DFT results

We ran HSE06 on a (100)-oriented Fr₅AuBr₄ surface (space group I4/mmm) (slab thickness = 5.2 Å) and found that its calculated smallest direct gap is 3.753 eV. When a two-dimensional (2D) nanosheet of InGa₅Te₄S₂ (space group Cm) (3 ML) is calculated with LDA (remark: doubtful), the ionization potential is 5.44 eV. When a (100)-oriented hafnium germanate surface (space group P4̄2₁m) (slab thickness = 9.2 Å) is calculated with HISS, the calculated band gap is 5.85 eV. When a (112̄0)-oriented Pt₂PdTe₆ surface (space group P3̄1m) (slab thickness = 10.5 Å) is calculated with PBEsol (remark: doubtful: the cell, or its vacuum, may be too small for this result), the work function is 4.87 eV. We ran r²SCAN on an Al-on-Ga substitution in Sr₄GaSi₃ (space group Pmm2) (1 out of 4) and found that its lattice constant a is 4.156 Å, its lattice constant b is 4.794 Å, its lattice constant c is 11.53 Å, its mean distance from the doped site to its 2 nearest neighbours is 2.543 Å and its change in volume per atom is 0.492 %. We ran rMS-RPBEl on a neutral vacant Ni site in Sc₂IrNi₃ (space group R3̄m) (cell size N_atoms = 24) and found that its density of states within about 0.4 eV of the Fermi level is 0.881 states/eV per atom. We ran r²SCAN on SrS₆ (space group C2/c) and found that its hole mass (harmonic mean over directions) is 1.091 m_e. We ran PBEsol on RbCdInIBr₅ (space group P1) and found that its electron effective mass is 0.51 m_e. When a neutral Bi-on-I antisite defect in PrBi₂O₄I (space group P4/mmm) (32-atom supercell, referenced to the pure elements) is calculated with PBEsol, the formation energy is 2.12 eV. When a neutral Sr vacancy in Li2SrSiO4 (space group I-42m) (32-atom cell) is calculated with WC, the net spin moment of the cell is 2 μB and the largest spin moment on one atom is 0.246 μB. When a (100)-oriented RbO₄Br surface (space group Pnma) (slab thickness = 4.7 Å) is calculated with PBEsol, the ionization potential is 7.54 eV. We ran mBEEF on the (110) surface of NbRu2Fe (space group P4/mmm) (4.4 Å film) and found that its work function is 4.57 eV. When a sheet of At2Br (space group C2) (2 layers) is calculated with r2SCAN+D3(BJ), the mean distance to the nearest neighbour is 2.858 Å, the height between the outermost atoms is 7.349 Å and the mean spacing of the layers is 4.087 Å. We ran TASK on a (112̄0)-oriented Mg₂Pb₃S₃Se₂ surface (space group R3m) (slab thickness = 6.0 Å) and found that its electron affinity is 3.30 eV. When a Cu-on-Zn substitution in ZrZn (space group Pm3̄m) (1 out of 16) is calculated with PET-MAD-S 1.6+D3(BJ) (machine-learned potential), the substitution energy is 0.59 eV. We ran r2SCAN+rVV10 on Al substituting for Co (site 2 of 2) in Co2B2O5 (space group P-1) (1 in 8) and found that its calculated widest gap near the Fermi level is 0.617 eV and its calculated gap between filled and empty levels is 0.617 eV. We ran PBEsol+SOC on WHfTiS₆ (space group P312) and found that its density of states within about 0.4 eV of the Fermi level is 0.526 states/eV per atom, its largest spin moment on one atom is 0.525 μB, its largest orbital moment on one atom, in size is 0.055 μB and its energy of mixing from WTi2S6 and WHf2S6 in the P-31m structure is 1.935 meV/atom. We ran r2SCAN+SOC on a Ge-on-Al substitution in TaAl (space group I4₁/amd) (1 out of 18) and found that its density of states within about 0.4 eV of the Fermi level is 0.521 states/eV per atom. We ran r²SCAN on a Sc-on-In substitution in Ti₃InS₆ (space group R3̄) (1 out of 4) (remark: doubtful) and found that its density of states within about 0.4 eV of the Fermi level is 0.569 states/eV per atom. When NaLi₃H₁₂Si₈O₂₄ (space group P1) is calculated with DD-r2SCANH, the calculated band gap is 9.81 eV. When a neutral vacant Te site (site 5 of 6) in BiSb₂GaTe₆ (space group Cm) (cell size N_atoms = 30) is calculated with HSE06 (remark: doubtful: the average over energy may be far from the value at the Fermi level itself, and can even change the other way), the density of states within about 0.4 eV of the Fermi level is 0.141 states/eV per atom. When BaAu₂Sn (space group R3̄m) is calculated with MACE-MPA-0 (machine-learned potential), the volume is 29.0 Å³/atom. When neutral Xe in an interstitial position in PdZn₂F₆ (space group P3̄1m) (27-atom supercell, referenced to the pure elements) is calculated with SG4 (remark: doubtful: it includes the strain energy of another functional's geometry), the formation energy is 2.91 eV. When Fe4GaAl3 (space group Pmmm) is calculated with SOGGA, the density of states within about 0.4 eV of the Fermi level is 1.104 states/eV per atom, the spin polarisation near the Fermi level is -58.62 % and the largest spin moment on one atom is 0.993 μB. We ran r²SCAN on a Pb-on-Ge substitution in scandium monogermanide (space group Pnma) (25% Pb doping) and found that its density of states within about 0.4 eV of the Fermi level is 0.496 states/eV per atom. We ran rev-vdW-DF2 on Si8SeS3 (space group Cm) (remark: doubtful: it relaxed to a cell whose proportions differ from the given one's by over 8%) and found that its volume is 21.7 Å³/atom. We ran r2SCAN+D3(BJ)-ATM on a (100)-oriented SrCuO₂ surface (space group Cmcm) (slab thickness = 7.2 Å) and found that its calculated band gap is 0.00 eV. Experiment gives bulk SrCuO2 (Cmcm) a band gap of 1.42 eV (single crystal, 300 K, polarized absorption). We ran HSE06 on a (100)-oriented YbGa₂Al₂ surface (space group I4/mmm) (slab thickness = 4.1 Å) and found that its calculated band gap is 0.00 eV. We ran PBEsol on a (112̄0)-oriented MoZnInF₆ surface (space group P312) (slab thickness = 11.0 Å) and found that its calculated band gap is 1.04 eV. When ScPb2BiO6 (space group P21/c) is calculated with PBEsol, the transverse speed of sound in a polycrystal is 2.554 km/s and the elastic Debye temperature is 353.6 K. When a neutral vacant N site (next to 3 Ga, 1 Sc and 2 Y) in YScGa₂N₄ (space group P2/m) (cell size N_atoms = 32) is calculated with PBEsol (remark: doubtful: the moment doesn't fit the electron count, so bands are partly filled on this k-mesh), the calculated widest gap near the Fermi level is 0.715 eV and the calculated gap between filled and empty levels is 0.000 eV. When a (010)-oriented K₂CuNbSe₄ surface (space group Fddd) (slab thickness = 10.0 Å) is calculated with r²SCAN, the calculated smallest direct gap is 1.305 eV.